Calculated properties

With rMS-RPBEl, we obtain for ScHf3Nb2 (P-62m) a density of electronic states g(E) within roughly 0.2 eV on either side of the Fermi level of 1.207 states/eV per atom.

With DFT (PBEsol), we obtain for tetragonal Ti4Cr (I4/m) ((001) biaxial strain, ε = -1.5%) an average volume per atom of 15.1 Å3/atom.

Calculations on tetragonal PtAu (P4/nmm) with SG4 yield a formation energy of 0.03 eV/atom.

With DFT (r2SCAN), we obtain for NaAuAl2Se4 (I-4) a reciprocal of the direction-averaged inverse hole effective mass of 1.462 m0 and a largest normal-mode wavenumber at the simulation cell's Brillouin-zone center of 362.9 1/cm.

With WC, we obtain for orthorhombic LaPdZn2Si (Imm2) a density of electronic states g(E) within roughly 0.2 eV on either side of the Fermi level of 0.531 states/eV per atom.

Calculations on tetragonal K2ScF5 (P4/mmm) with PET-MAD-S 1.6 (machine-learned potential) yield a formation energy of -3.66 eV/atom.

Calculations on AgInSnTe2Se2 (P1) with MACE-MPA-0+D3(BJ) (machine-learned potential) yield a formation energy of -0.28 eV/atom.

Calculations on orthorhombic magnesium tungsten oxide (Cmcm) with hybrid DFT (HSE06) yield a calculated Eg (direct) of 6.217 eV. In the lab, MgWO4 (P2/c) shows a band gap of 4.95 eV (77 K, excitation threshold of thermally stimulated luminescence).

With SevenNet-0 (machine-learned potential), we obtain for rhombohedral MgSc2SiO6 (R3) a bulk elastic modulus of 172 GPa.

Calculations on hexagonal Ca3BAsO3 (P63/mmc) with DFT (PBEsol) yield a calculated Eg (direct) of 2.280 eV.

Calculations on hexagonal YAu4Sn (P6/mmm) with DFT (r2SCAN) yield an average volume per atom of 20.7 Å3/atom.

Calculations on trigonal SrMg2P2 (P-3m1) (+0.8% uniaxial deformation along [0001]) with N12-SX yield a calculated Eg (direct) of 2.971 eV, a strain energy per atom of 0.423 meV per atom and a stress along the uniaxial loading direction (positive for tension) of 0.795 GPa.

With DFT (PBEsol), we obtain for orthorhombic Sr2IrRuFe2Si4 (C222) a density of electronic states g(E) within roughly 0.2 eV on either side of the Fermi level of 0.651 states/eV per atom, a spin polarization near EF of -7.93 % and a largest local spin magnetic moment μ_spin of 0.254 μ_B.

With DFT (PBEsol), we obtain for ZrOsSi (P-62m) an elastic stiffness c33 of 299.8 GPa, an elastic stiffness c44 of 136.7 GPa, a VRH Poisson's ratio of 0.277, a longitudinal sound speed in the polycrystalline material of 5.939 km s⁻¹, a transverse elastic wave velocity in the polycrystal of 3.298 km s⁻¹ and an elastic Debye temperature θD of 437.0 K.

Calculations on monoclinic NaLiAu2Pb2Te4 (P2) with optB86b-vdW yield an average volume per atom of 30.0 Å3/atom.

With r2SCAN+D3(BJ), we obtain for monoclinic V2MoTe6 (C2/m) (ε = -2.25% along [010], all other strain components zero) an avg. NN distance rNN of 2.615 angstrom, a shortest bond length from Te to its first coordination sphere of 2.542 angstrom and a maximum distance from Te to its first-shell neighbors of 2.831 angstrom.